DFT-LDA run on BiCa₄Cu₂Pb (space group R3̄m), on the lattice of Ca4Ag2PbBi (remark: doubtful) finished: density of electronic states g(E) within roughly 0.2 eV on either side of the Fermi level = 0.311 states/eV per atom
LAK run on BiPS₄ (space group Cmcm) finished: hole effective mass (harmonic mean over directions) = 1.291 m_0
DFT-LDA run on Al₄NbNi₂Ta (space group Cm), at 7.5 GPa finished: density of electronic states g(E) within roughly 0.2 eV on either side of the Fermi level = 0.742 states/eV per atom
GGA-PBE run on Al₃Co (space group Pm3̄m), -3% uniaxial strain along [111] (remark: without LO-TO splitting) finished: top zone-centre optical mode = 426 1/cm
DFT-LDA run on AlLuO₃ (space group P3m1) (remark: doubtful: it includes the strain energy of another functional's geometry) finished: formation energy from the elements = -3.4 eV per atom
r²SCAN run on In2Al2AsSb3 (space group Imm2), at 2 GPa finished: mean atomic volume = 24 Å³/atom
PET-OMat-S (machine-learned potential) run on TiV₂ (space group Fd3̄m), +1.5% uniaxial strain along [111], other dimensions held finished: E(ε) − E(0) = 1.298 meV per atom, axial stress under uniaxial loading (tensile positive) = 1.766 GPa
PET-MAD-S 1.6 (machine-learned potential) run on C₃TiZr₂ (space group P3̄m1) finished: mean atomic volume = 12 Å³/atom
HSE06@PBE run on KLaZr2O6 (space group I-42m), -1.2% biaxial strain in the (001) plane finished: calculated E_g (direct) = 5.782 eV
PET-MAD-S 1.6 (machine-learned potential) run on C₃GePb₄ (space group Amm2), -3% biaxial strain in the (010) plane, other dimensions held finished: E(ε) − E(0) = 19.87 meV per atom, average in-plane stress (tensile positive) = -5.173 GPa
HSE06@PBE run on LiSbTe₂ (space group R3̄m), -3% biaxial strain in the (0001) plane, other dimensions held finished: calculated E_g (direct) = 1.184 eV
r²SCAN run on ordered AlP₀.₂₅As₀.₇₅ (space group I4̄2m) finished: hole effective mass (harmonic mean over directions) = 0.291 m_0
PBE+D3 run on Li2N2S3O3 (space group C2), +2% uniaxial strain along [100] finished: mean atomic volume = 14 Å³/atom
DFT-LDA run on Al₅In₂ (space group C2/m) finished: density of electronic states g(E) within roughly 0.2 eV on either side of the Fermi level = 0.396 states/eV per atom
HSE run on LuO₇ScSi₂ (space group C2) finished: calculated E_gap = 6.7 eV
rev-vdW-DF2 run on BiScSnTe₄ (space group R3m) finished: hole effective mass (harmonic mean over directions) = 0.279 m_0
rVV10 run on monoclinic GeP (space group C2/m) finished: lattice parameter along the a axis = 15.51 Å, unit-cell parameter b = 3.716 Å, c lattice constant = 9.355 Å, theoretical density = 3.903 g cm⁻³, mean NN distance = 2.393 Å, β angle of the conventional unit cell = 101.2 deg; vs measured: a = 15.195, b = 3.634, c = 9.194 Å (single crystal, single-crystal X-ray diffraction, on the paper's own axes); GeP (tetragonal high-pressure phase (distorted NaCl), quenched, I4mm): density 4.9 g/cm³ (X-ray density)
GGA-PBE run on F₆FeLiNa₂ (space group P3̄m1) (remark: without LO-TO splitting) finished: top zone-centre optical mode = 619 1/cm
r2SCAN+D4 run on BaCl₂F₂Sr (space group Imma), +1% uniaxial strain along [010], other dimensions held finished: hole effective mass (harmonic mean over directions) = 1.633 m_0
GGA-PBEsol run on BaO₆SrZr₂ (space group Imm2), +2.4% uniaxial strain along [001] finished: calculated E_gap = 3.3 eV
HSE06@PBE run on gamma-O₈P₂Zn₃, +1% uniaxial strain along [010] finished: calculated E_gap = 5.7 eV
GGA-PBEsol run on As₂In₇N₂P₃ (space group Cm) finished: formation energy from the elements = -0.1 eV per atom
r²SCAN run on PbZrO3 (space group P4mm) finished: mean atomic volume = 15 Å³/atom; vs measured: PbZrO3 (Pbam): volume 14.25 Å³/atom (300 K, diffraction)
r²SCAN run on Cd2NF (space group P-3m1) finished: mean atomic volume = 15 Å³/atom
GGA-PBEsol run on AlF₄Tl (space group I4/mcm), +1.5% biaxial strain in the (110) plane finished: mean atomic volume = 14 Å³/atom; vs measured: unstrained AlF4Tl (I4/mcm): volume 14.11 Å³/atom (diffraction)
PBE+D4 run on Cd₂Cl₆Zn (space group P3̄m1), +1.5% uniaxial strain along [11-20] finished: electron band mass = 0.37 m_0
rVV10 run on Mo₂S₂SeTe (space group P3m1), +1% biaxial strain in the (0001) plane, other dimensions held finished: mean NN distance = 2.529 Å, minimum first-shell distance around Se = 2.582 Å, maximum first-shell Se–neighbour separation r_max = 2.582 Å
GFN1-xTB (tight binding) run on AsGaInP (space group R3m), -0.75% uniaxial strain along [0001] finished: lowest zone-center optical phonon frequency (negative if imaginary) = 33.38 1/cm
DFT-LDA run on η2-AlCu (space group C2/m) finished: mean atomic volume = 13 Å³/atom; vs measured: volume 14.03 Å³/atom (diffraction)
GGA-PBEsol run on hexagonal close-packed Re, +1.5% biaxial strain in the (0001) plane, other dimensions held (remark: doubtful) finished: avg. Fermi velocity v_F = 4.750 10⁵ m/s
EAM (force field) run on Co₂CuNi₂Pd (space group P3m1), -2% uniaxial strain along [0001] finished: E(ε) − E(0) = 3.544 meV per atom, axial stress under uniaxial loading (tensile positive) = -4.754 GPa
RPBE run on La₂LiRh₂ (space group P4/mbm) finished: formation energy from the elements = -0.5 eV per atom